When rhombohedral Ba2CuPdF2 (R3m) is calculated with PBEsol, the phonon-limited electrical resistivity at 300 K in the lowest-resistivity direction is 13.11 μΩ·cm, the maximum-to-minimum directional resistivity ratio is 21.71 and the square-wire resistivity ρ (w = 8 nm, T = 300 K) is 25.6 μΩ·cm. We ran PBEsol on orthorhombic PaBC (Cmcm) and found that its maximum-to-minimum directional resistivity ratio is 22.71, its phonon-limited electrical resistivity at 300 K in the lowest-resistivity direction is 6.85 μΩ·cm, its square-wire resistivity ρ (w = 8 nm, T = 300 K) is 14.3 μΩ·cm, its Drude scattering time τ at 300 K is 26.8 fs, its unscreened plasma energy ħω_p calculated with the PBEsol functional is 3.72 eV and its phonon contribution to the electrical resistivity at 77 K (Ziman formula) is 1.01 μΩ·cm. We ran r2SCAN+rVV10 on rhombohedral KPb2SbTe4 (R3m) and found that its low-frequency dielectric constant is 70.0. When ZnInGaSe4 (I-4) is calculated with r2SCAN+rVV10, the E_f is -0.75 eV/atom. We ran PBEsol on tetragonal NaAlSiO4 (I-4) and found that its calculated density is 2.51 g/cc. Experiment gives NaAlSiO4 (carnegieite, triclinic) a density of 2.57 g/cm³. We ran r2SCAN+rVV10, harmonic on cubic Ge19Sb4I4 (P-43n) (element: Sb) and found that its one-dimensional root-mean-square displacement of antimony at 298 K from dispersion-corrected r2SCAN is 0.085 Å. When orthorhombic BaIBr (Pnma) is calculated with HSE06, the calculated Eg is 4.44 eV. Measurements on it find an optical gap of 5.35 eV (exciton peak in VUV luminescence excitation spectrum). When orthorhombic RhIrO4 (Pmn2_1) is calculated with r2SCAN, the α_sol (flat surface) is 62 % and the visible light transmittance of a film 200 nm thick is 3 %. When rhombohedral Ca2AlSiH2 (R3m) is calculated with linear response in r2SCAN, the λ is 0.30. When cubic ThHf2W2Al18 (Fd-3m) is calculated with r2SCAN, the calculated density is 6.18 g/cc, the formation energy ΔEcp relative to the most competing phases is 53 meV atom⁻¹, the atomisation energy per atom is 4.58 eV/atom and the density of states at the Fermi level is 0.52 per eV per atom. We ran r2SCAN on tetragonal KAg2P (P4/nmm) and found that its ion-clamped dielectric constant is 8.43. When orthorhombic Gd2IrPtH4 (Amm2) (element: H) is calculated with a learned potential, harmonic, on a structure that the potential relaxed and DFT didn't, the MLIP-predicted lowest ω_opt(Γ) (< 0 if imaginary) is 89 cm^-1, the highest zone-centre mode wavenumber from an ML force field neglecting LO/TO splitting is 1820 cm^-1, the lowest cell-doubling zone-boundary phonon frequency (MLIP, imaginary modes shown as negative) is 49 cm^-1, the frequency of the most unstable phonon mode with a machine-learned interatomic potential (negative, or 0 if all modes are stable) is 0 cm^-1, the MLIP maximum phonon frequency is 1828 cm^-1 and the average phonon frequency from a machine-learning interatomic potential is 651 cm^-1. We ran G0W0 from r2SCAN on monoclinic Na2Nb4O11 (Cm) and found that its smallest direct quasiparticle gap from G0W0 on top of r2SCAN is 4.63 eV and its direct QP gap minus fundamental QP gap (G_0W_0 from r2SCAN) is 1.04 eV. As measured, Na2Nb4O11 (C2/c) has a band gap of 3.6 eV (powder). When hexagonal LaAuSb (P6_3/mmc) is calculated with r2SCAN+rVV10, the E_f is -1.02 eV/atom. We ran a learned potential, quasi-harmonic to first order, on a structure that the potential relaxed and DFT didn't on trigonal Ni7Ga9 (P-3m1) and found that its mean linear thermal expansivity at 300 K calculated with a machine-learned force field (MLFF) is 15.2 ppm/K, its mean linear thermal expansion coefficient from 300 to 1000 K predicted by a machine-learning potential is 15.8 ppm/K, its mean Grüneisen constant at 300 K using a machine-learned force field is 2.16, its (∂P/∂T)_V at 300 K from a machine-learned interatomic potential is 6.40 MPa/K, its MLIP-predicted coefficient of thermal expansion αa at 300 K is 14.7 ppm/K and its αb (300 K, MLIP) is 14.7 ppm/K. We ran r2SCAN on AcAgBi2 (I4/mmm) and found that its total magnetic moment per atom is 0.00 μB per atom. We ran r2SCAN+D4 on rhombohedral LaGaGeI (R-3m) and found that its formation energy ΔEcp relative to the most competing phases is 22 meV atom⁻¹. We ran r2SCAN+rVV10 on tetragonal Sr2NbO4 (I4/mmm) and found that its total magnetic moment per atom is 0.00 μB per atom. When tetragonal Y2Sb2TeI (P4/nmm) is calculated with PBE, the cell volume per atom is 31.2 Å3/atom. When Mg2ZnBN3 (P63/mmc) is calculated with r2SCAN+rVV10 with independent particles and HSE06's gap, the independent-particle electronic dielectric constant is 4.31, the polarization anisotropy of the absorption onset is 2.94 eV, the photovoltaic efficiency limit for an absorber thickness of 500 nm is 18.7 % and the linear absorption coefficient at a wavelength of 589 nm is 0.00 per μm. When cubic Na3As (Fm-3m) is calculated with HSE06, the calculated Eg is 0.93 eV. When AgInTe2 (I-42d) is calculated with HSE06, the cell volume per atom is 34.2 Å3/atom. When it is measured, the volume is 33.02 Å³/atom (diffraction). When rhombohedral Bi2PoSe2 (R-3m) is calculated with r2SCAN+D4, the cell volume per atom is 32.0 Å3/atom. When hexagonal SrHF (P-62m) is calculated with HSE06, the calculated Eg is 5.81 eV.